Simulation summary

At the r²SCAN+rVV10 level, Ca₆PtO₈ (Fm3̄m, #225) (spin polarisation off) shows an atomic volume of 13.9 Å3/atom. According to r²SCAN+rVV10, Pd₂IBrCl₂ (P1, #1) has an atomic volume of 25.3 Å3/atom. At the r²SCAN+rVV10 level, CsPbCl3 (I4/mcm) shows an atomic volume of 34.6 Å3/atom. In experiments on CsPbCl3 (Pm-3m), the volume is 35.22 Å³/atom (diffraction). According to rev-vdW-DF2, LaYTe₃ (R3m, #160) has an atomic volume of 36.6 Å3/atom. At the r²SCAN+rVV10 level, sulfur trioxide (Ama2, #40) shows an atomic volume of 12.6 Å3/atom. Experimentally, SO3 (Pna21) has a volume of 14.49 Å³/atom (diffraction). At the DFT-r2SCAN level, Li2Mn3Cl2F8 (Cm) shows an atomic volume of 14.3 Å3/atom. At the r²SCAN+U level, MnAuF₆ (P1̄, #2) shows an atomic volume of 13.7 Å3/atom. According to DFT-r2SCAN, Ba2Ca5Ir3N8 (P4mm) has an atomic volume of 17.7 Å3/atom. At the r²SCAN+D4 level, AlOF (P31m) shows an atomic volume of 9.2 Å3/atom. At the DFT-r2SCAN level, Li₂In₃ (P4/m, #83) shows an atomic volume of 21.2 Å3/atom. According to DFT-r2SCAN, antiperovskite Mn₃RhN has an atomic volume of 12.1 Å3/atom. When it is measured, the volume is 12.21 Å³/atom (diffraction). At the DFT-HSE06 level, hafnium oxide (Pmn2₁, #31) shows an atomic volume of 11.1 Å3/atom. As measured, HfO2 (P21/c) has a volume of 11.53 Å³/atom (diffraction). According to DFT-PBE, Cr3P (I-4) (no spin) has an atomic volume of 11.6 Å3/atom. According to DFT-PBE, YSnP₂ (P4/nmm, #129) has an atomic volume of 23.0 Å3/atom. At the r²SCANh level, copper thiophosphate (P4̄3m, #215) shows an atomic volume of 17.2 Å3/atom. In experiments on Cu3PS4 (Pmn21), the volume is 17.52 Å³/atom (diffraction). At the DFT-PBE level, Zr₂RuPd (Fm3̄m, #225) shows an atomic volume of 18.1 Å3/atom. According to DFT-PBE, Lu₂Sc₂Hf₃O₁₂ (P1, #1) has an atomic volume of 12.3 Å3/atom. According to DFT-r2SCAN, Ni₄Ga₃Al (R3, #146) has an atomic volume of 12.2 Å3/atom. According to DFT-r2SCAN, LaBiReO₅ (C2/m, #12) has an atomic volume of 15.1 Å3/atom. According to DFT-PBEsol, Li₃Sb₅O₁₃ (R3, #146) has an atomic volume of 13.0 Å3/atom. At the r²SCAN+rVV10 level, lithium hexathiohypodiphosphate (P3̄1m, #162) shows an atomic volume of 17.2 Å3/atom. As measured, Li4P2S6 (P321) has a volume of 17.53 Å³/atom (298 K, diffraction). According to DFT-PBE, Ga2CrSe4 (I-4) has an atomic volume of 26.1 Å3/atom. According to DFT-PBE, L12 YPd3 (Pm-3m) has an atomic volume of 17.6 Å3/atom. As measured, it has a volume of 16.89 Å³/atom (diffraction). According to DFT-r2SCAN, LaPaS₄ (R3̄m, #166) has an atomic volume of 24.3 Å3/atom.